Simulation summary

* Ta2O5 in Pbam: HSE06@PBE calculated band gap E$_{g}$ 4.8 eV; vs experiment: Ta2O5 (phase not stated): band gap = 4.0 eV (n-type)
* monoclinic ordered GeS$_{0.25}$Se$_{0.75}$ in Pm: GW (G0W0 from PBEsol) calculated band gap E$_{g}$ 1.3 eV; vs experiment: GeS0.25Se0.75 (alloy, Pnma): band gap = 1.27 eV (nanostructure, diffuse reflectance)
* AlB2As3 in P-3m1, at 1 GPa: HSE06 calculated band gap E$_{g}$ 0.0 eV
* cubic CoCuPbRe in F$\bar{4}$3m, on the lattice of MnCoCuPb: WC calculated band gap E$_{g}$ 0.0 eV